First-principles data

## rutile tin dioxide, at 1.5 gigapascals
vdW-DF-cx results
volume per atom: 12.6 Å^3/atom
experiment: SnO2 (P42/mnm) at ambient pressure: volume 11.92 Å³/atom (diffraction)

## hexagonal Cu2AgSn (space group P-6m2)
PET-OMat-S (machine-learned potential) results
volume per atom: 18.3 Å^3/atom

## zincblende magnesium telluride
PET-MAD-S 1.6 (machine-learned potential) results
volume per atom: 33.7 Å^3/atom
experiment: MgTe (P63mc): volume 33.00 Å³/atom (diffraction)

## orthorhombic MoAg2 (space group Immm)
EAM (force field) results
volume per atom: 17.3 Å^3/atom

## NaLaS2 (space group R-3m)
PBEsol results
volume per atom: 24.8 Å^3/atom

## ScGaN2 (space group R-3m), at 4 GPa
PET-OMat-S (machine-learned potential) results
volume per atom: 10.5 Å^3/atom

## rocksalt zirconium carbide (space group Fm-3m)
r2SCAN results
volume per atom: 13.1 Å^3/atom
experiment: volume 12.98 Å³/atom (298 K, diffraction)

## Cu3Au-type ZrIr3, under biaxial strain of -1.5% in the (001) plane
PET-OMAD-S (machine-learned potential) results
volume per atom: 15.0 Å^3/atom
experiment: unstrained ZrIr3 (Pm-3m): volume 15.33 Å³/atom (diffraction)